orthorhombic CoCu2 (Cmcm, no. 63)
functional: r2SCAN
remark: doubtful: it includes the strain energy of another functional's geometry
formation energy: 0.16 eV/atom

TiMoS2TeSe (P3m1), 1 + 1 superlattice
functional: HSE06
remark: doubtful: it includes the strain energy of another functional's geometry
formation energy: -0.90 eV/atom

Ba2MgCu3Sb2P2 (Pmm2), 1 + 1 superlattice
functional: HSE06
remark: doubtful: it includes the strain energy of another functional's geometry
formation energy: -0.63 eV/atom

orthorhombic AgCuZrS3 (Cmcm, no. 63)
functional: PET-OMAD-S (machine-learned potential)
formation energy: -0.85 eV/atom

cubic HfPd3 (Pm-3m, no. 221)
functional: RPA@r²SCAN
formation energy: -0.91 eV/atom
experiment: HfPd3 (P63/mmc): formation enthalpy = -354 kJ/mol, or -0.9172 eV/atom (powder, direct synthesis calorimetry)

orthorhombic RhPt2AlGa (Cmmm, no. 65), superlattice, 1/1 stacking
functional: revTPSS
remark: doubtful: it includes the strain energy of another functional's geometry
formation energy: -0.71 eV/atom

monoclinic ordered GaP0.5Sb0.25As0.25 (Cm, no. 8), superlattice, 1/1 stacking
functional: PET-OMAD-S (machine-learned potential)
formation energy: -0.26 eV/atom

monoclinic Si4N4SO (Cm, no. 8)
functional: PBEsol
formation energy: -1.40 eV/atom

monoclinic Cd2Ti4SiC (P2/c, no. 13), superlattice, 2/2 stacking
functional: PET-OMAD-S (machine-learned potential)
remark: doubtful: it relaxed to a cell whose proportions differ from the given one's by over 8%
formation energy: -0.33 eV/atom

SrCeN2 (R-3m)
functional: PET-OMat-S+D3(BJ) (machine-learned potential)
formation energy: -1.36 eV/atom

BaMg2Co (Cmcm)
functional: MACE-MPA-0 (machine-learned potential)
formation energy: 0.14 eV/atom

orthorhombic Ti2AgAu (Pmm2, no. 25), superlattice, 1/1 stacking
functional: MACE-MPA-0 (machine-learned potential)
formation energy: -0.15 eV/atom

tetragonal ordered RuCoCuAl0.5Ga0.5 (P4mm, no. 99), superlattice, 2/2 stacking
functional: PBEsol
formation energy: -0.01 eV/atom

trigonal ZrNiAuAl (P-3m1, no. 164)
functional: PBEsol
formation energy: -0.64 eV/atom

tetragonal NbMo4 (I4/m, no. 87)
functional: SevenNet-0 (machine-learned potential)
formation energy: -0.11 eV/atom

monoclinic Ba3Ca3S5 (Cm, no. 8), superlattice, 1/1 stacking
functional: SCAN+rVV10
remark: doubtful: it includes the strain energy of another functional's geometry
formation energy: -2.17 eV/atom